Task: estimate the PBE result for NaCl-type YSb.
Answer: volume 29.9 Å^3/atom
Experiment gives YSb (Fm-3m) a volume of 29.28 Å³/atom (diffraction).

Q: What does PBE+U give for CuBiVO4 (P4322)?
A: The volume is 15.3 Å^3/atom.